Simulation summary

* ZrZn2Al (P4/mmm): GGA-PBE average DOS within approximately ±0.4 eV of the Fermi level 0.343 states/eV per atom
* monoclinic AlGa3P3As (Cm): PET-OMat-S (machine-learned potential) alloy formation enthalpy from the Cm parent compounds Ga4P3As and Al4P3As 0.414 meV atom⁻¹
* tetragonal TiVO4 (I-4m2), (100) surface plane, film 3.8 angstroms in thickness: r²SCAN (remark: doubtful: it includes the strain energy of another functional's geometry) specific surface energy 0.55 J/m2
* Ti5VN6 (C2/m), (100) surface, 18.8 Å film: GGA-PBEsol work function φ 3.04 eV
* trigonal MgZn2O3 (P3m1): HSE06@PBE calculated min. direct gap 3.064 eV [measured: MgZn2O3 (alloy, P63mc): band gap 3.99 eV (film, optical transmission)]
* rhombohedral CuAlTe2 (copper aluminum ditelluride) (R-3m), (11-20) surface plane, film 5.9 angstroms in thickness: r²SCAN average DOS within approximately ±0.2 eV of the Fermi level 0.375 states/eV per atom
* famatinite-type Cu3SbSe4, I substitutional on Se, 1 out of 16: r²SCAN average DOS within approximately ±0.4 eV of the Fermi level 0.428 states/eV per atom
* sulvanite-type copper tantalum selenide, neutral Ta vacancy, periodic cell with 32 atoms: DFT-LDA (remark: doubtful) total spin moment ms of the cell 0.000 μB, maximum local spin moment 0.000 μB
* cubic silicon nitride, neutral Si vacancy (4-fold site), 28-atom simulation cell, Si-rich chemical potentials: PET-OMat-S (machine-learned potential) (remark: doubtful: the cell, or its vacuum, may be too small for this result) formation energy 9.28 eV
* monoclinic SbGaSe2Te (Cm): r²SCAN+D3(BJ) lattice parameter a 19.28 Å, lattice constant b 3.940 Å, length of lattice vector c 6.946 Å, density 6.042 g cm⁻³, average distance from each atom to its closest neighbor 2.705 Å, conventional unit cell angle β 96.25 degrees
* monoclinic Cr3Fe2 (C2/m), (100) surface plane, film 5.7 angstroms in thickness: DFT-LDA average DOS within approximately ±0.2 eV of the Fermi level 1.454 states/eV per atom, spin polarization around the Fermi energy 6.12 %, maximum local spin moment 1.122 μB
* orthorhombic Sb2Se3 (antimony triselenide) (Pnma), nanosheet, N = 2 layers: DFT-LDA CBM effective mass 0.19 m₀
* Si2CGe (Pmn21), (100) surface, 10.1 Å film: GGA-PBEsol CBM depth below vacuum 4.56 eV
* orthorhombic TlAg2I3 (Cmcm), Se substitutional on I (2-fold site), 1 out of 12: GGA-PBEsol substitution energy E_sub 1.59 eV
* monoclinic SnSi7 (Cm), neutral Sn vacancy, 32-atom simulation cell, Si-rich chemical potentials: GGA-PBEsol (remark: doubtful) formation energy 3.27 eV
* ZnSnO3 (C2/m), (100) surface, 6.3 Å film: GGA-PBE average distance from each atom to its closest neighbor 1.981 Å, vertical distance between the film's topmost and bottommost nuclei 4.357 Å, shortest nearest-neighbor distance 1.952 Å
* PAsO4, F substituting for O (site 1 of 3) in a sheet, 1 in 16: HSE06@PBE calculated widest band gap in the vicinity of the Fermi level 2.733 eV, calculated E_gap (HOMO-LUMO) 2.567 eV, total spin moment ms of the cell 1 μB, maximum local spin moment 0.353 μB
* TiO2-II (Pbcn): HSE calculated widest band gap in the vicinity of the Fermi level 4.179 eV, calculated E_gap (HOMO-LUMO) 4.179 eV [measured: TiO2 (Pbcn): band gap 3.18 eV (powder, nanostructure, valence-loss EELS and UV-VIS diffuse reflectance)]
* orthorhombic LiInTa2N4 (F222): GGA-PBE volume 10.8 Å³/atom
* triclinic WMo2AlN4 (P1), S substitutional on N (next to 1 Mo and 2 W), 1 out of 12: r²SCAN average DOS within approximately ±0.4 eV of the Fermi level 0.334 states/eV per atom
* orthorhombic W2S3Te (Pmc21), nanosheet, 1 layer thick: HSE03 (remark: doubtful) E_vac − E_VBM 5.16 eV
* 1T-platinum ditelluride, (10-10) surface plane, film 7.0 angstroms in thickness: GGA-PBEsol average distance from each atom to its closest neighbor 2.631 Å, vertical distance between the film's topmost and bottommost nuclei 5.397 Å, shortest nearest-neighbor distance 2.628 Å
* HfTi4N5 (R-3m), Zr substituting for Hf, 1 in 4: r²SCAN average DOS within approximately ±0.4 eV of the Fermi level 0.400 states/eV per atom
* AlCu, (110)-oriented film, about 14 Å thick, with tin in place of the outermost aluminum: GGA-PBEsol work function φ 3.99 eV